First-principles data

## NaCo2As3O10 (P-1)
r2SCAN+U results
atomic volume: 12.5 A^3/atom
expt.: volume = 12.44 Å³/atom (298 K, diffraction)

## SrMnF4 (I4/mcm)
r2SCAN+U results
atomic volume: 14.5 A^3/atom